| formula | symmetry | case | experimental value | theory | remark | result |
|---|---|---|---|---|---|---|
| BaPbSn2O6 | Pmm2 | - | - | SevenNet-l3i5 (machine-learned potential) | - | shear modulus (Hill average) 77.18 GPa; Young's modulus (Hill average) 191.9 GPa; Poisson's ratio (Hill average) 0.243; longitudinal speed of sound in a polycrystal 5.418 km/s; transverse speed of sound in a polycrystal 3.155 km/s; elastic Debye temperature 427.1 K |
| PtNiTe₂ | P3̄m1, no. 164 | [11̄00] axis strained uniaxially by -0.75% | - | PET-OMat-S (machine-learned potential) | - | energy relative to the unstrained cell 0.232 meV/atom; uniaxial stress, positive in tension -0.524 GPa |
| PtAg2H2 | Immm | +1.5% uniaxial strain along [010], other dimensions held | - | PET-MAD-S 1.6 (machine-learned potential) | - | energy relative to the unstrained cell 0.939 meV/atom; uniaxial stress, positive in tension 1.648 GPa |
| Cr3Fe3Sn2 | P-6m2 | - | - | PET-OMat-S (machine-learned potential) | - | elastic constant C44 64.97 GPa |
| Si₄CSn₃ | Pm, no. 6 | +2.4% [100] uniaxial strain, lateral dimensions fixed | - | r2SCAN | - | mean distance to the nearest neighbour 2.256 Å; shortest distance from Si to its first shell of neighbours 1.917 Å; longest distance from Si to its first shell of neighbours 2.739 Å |
| Fe₇Co₄Mn₃ | P4/mmm, no. 123 | - | - | WC | - | density of states within about 0.4 eV of the Fermi level 1.036 states/eV per atom; spin polarisation near the Fermi level 5.59 %; largest spin moment on one atom 2.789 μB |
| Ta₃VO₁₀ | Pm, no. 6 | under 5 GPa | - | HSE06 | - | computed smallest direct gap 3.169 eV |
| ScBiFe₂O₆ | R3, no. 146 | (0001)-layered antiferromagnetic order | - | r2SCAN+rVV10 | - | largest spin moment on one atom 3.786 μB |
| cubic LaCoO₃ | - | - | - | PBE | - | density of states within about 0.2 eV of the Fermi level 0.777 states/eV per atom; spin polarisation near the Fermi level -77.37 %; largest spin moment on one atom 1.178 μB |
| NiAs₂ | Fm3̄m, no. 225 | [110] axis strained uniaxially by +0.5% | - | LDA | - | density of states within about 0.2 eV of the Fermi level 0.302 states/eV per atom; mean Fermi velocity 5.537 10⁵ m/s |
| AlWMo₂ | P2/m, no. 10 | - | - | r2SCAN | - | volume 15.5 Å³/atom |
| CuRhAl | Pmmm, no. 47 | - | - | PBEsol | - | bulk modulus 139 GPa |
| HfRu₂NiSi₄ | Pm, no. 6 | - | - | PET-OMat-S (machine-learned potential) | - | shear modulus (Hill average) 60.48 GPa; Young's modulus (Hill average) 161.2 GPa; Poisson's ratio (Hill average) 0.332; longitudinal speed of sound in a polycrystal 5.529 km/s; transverse speed of sound in a polycrystal 2.772 km/s; elastic Debye temperature 379.2 K |
| TiGeSi | C2/c, no. 15 | +0.8% (001) biaxial strain | - | BLYP | - | density of states within about 0.2 eV of the Fermi level 0.379 states/eV per atom; energy relative to the unstrained cell 1.222 meV/atom; mean in-plane stress, positive in tension 1.351 GPa |
| TiWN | P3m1, no. 156 | +3% [0001] uniaxial strain, lateral dimensions fixed | - | revTPSS | - | computed band gap 0.00 eV |
| H₂CdO₂ | P3̄m1, no. 164 | - | H2CdO2 (P-3m1): band gap 4.45 eV (nanostructure, 40 nm, optical absorption) | HSE06@PBE | - | computed band gap 3.31 eV |
| Ca₂PCl | P3m1, no. 156 | - | - | LDA | - | shear modulus (Hill average) 9.41 GPa; Young's modulus (Hill average) 26.29 GPa; elastic constant C11 71.96 GPa; elastic constant C12 24.33 GPa; elastic constant C13 27.53 GPa |
| Bi₃SbTe₆ | Pm, no. 6 | +4.5% (001) biaxial strain | - | HSEsol | - | computed band gap 0.21 eV |
| GaAsP₂Se₆ | P2₁, no. 4 | - | - | PET-OMat-S (machine-learned potential) | without LO-TO splitting | highest zone-center phonon frequency 465 cm-1 |
| MgAl₂TiO₆ | P4/mmm, no. 123 | - | - | MACE-MPA-0 (machine-learned potential) | - | formation energy -2.48 eV/atom |
| ZrSn₃S₈ | R3̄m, no. 166 | - | - | r2SCAN | - | mean electron effective mass 0.46 m_e |
| ordered Hf₀.₂₅Zr₀.₂₅Ti₀.₅O₂ | Pmmm, no. 47 | -2% (001) biaxial strain | - | r2SCAN | - | volume 11.2 Å³/atom |
| GaAl₂PAs₂ | P3m1, no. 156 | +1% [0001] uniaxial strain, lateral dimensions fixed | - | HSE06@PBE | - | computed smallest direct gap 2.134 eV |
| cubic perovskite CaNbO3 | Pm-3m | - | - | MACE-MPA-0 (machine-learned potential) | - | volume 13.2 Å³/atom |